When Zr5AlPb2 (I4/mcm) is calculated with r²SCAN+rVV10 (remark: doubtful: it includes the strain energy of another functional's geometry), the E_f is -0.5 eV per atom. We ran r²SCAN+D3(BJ)-ATM on a neutral Cd vacancy (site 7 of 8) in rhombohedral Cd8S6SeTe (No. 160) (48-atom supercell) and found that its theoretical max. energy gap near E_F is 0.854 eV and its theoretical HOMO-LUMO energy gap ΔE_HL is 0.000 eV. When triclinic Ni2B2ClF9 (No. 1) (closely spaced impurity pair) is calculated with HISS (remark: not the ground state), the theoretical max. energy gap near E_F is 5.853 eV, the theoretical HOMO-LUMO energy gap ΔE_HL is 5.853 eV, the net magnetic moment of the simulation cell (spin only) is 8 μB and the maximum spin magnetic moment on a single atom is 1.822 μB. We ran HSE06 on a monoclinic Cs2CaCd2S4(0 1 0) slab (No. 12) (slab thickness = 6.3 Å) (remark: doubtful: the cell's symmetry or starting geometry may have kept it from a lower structure) and found that its avg. NN distance r_NN is 2.684 angstrom, its slab thickness between the outermost nuclei is 4.731 angstrom and its smallest interatomic separation is 2.322 angstrom. Experiment gives PbHfO3 (perovskite, Pbam) a band gap of 3.4 eV (optical measurement). When orthorhombic lead hafnium oxide (No. 46) is calculated with LDA, the theoretical band-gap energy is 1.8 eV. We ran HSE06 on substitutional Cu on the Ag site in orthorhombic K3Ag2F7 (No. 68) (1 in every 4 substituted) (remark: doubtful: the cells may be in different spin or electronic states, so their differences needn't come from the stated change) and found that its DOS near E_F (about ±0.4 eV) is 0.060 states/eV per atom. We ran WC on a hexagonal YNiIn(10-10) slab (No. 189) (slab thickness = 6.4 Å) and found that its theoretical band-gap energy is 0.0 eV. When a slab cut parallel to the (001) plane of Pt6Cu5Sb (approximately 12 Å thick, indexed in the unit cell of the ordered structure) is calculated with HSE12, the DOS near E_F (about ±0.2 eV) is 0.253 states/eV per atom.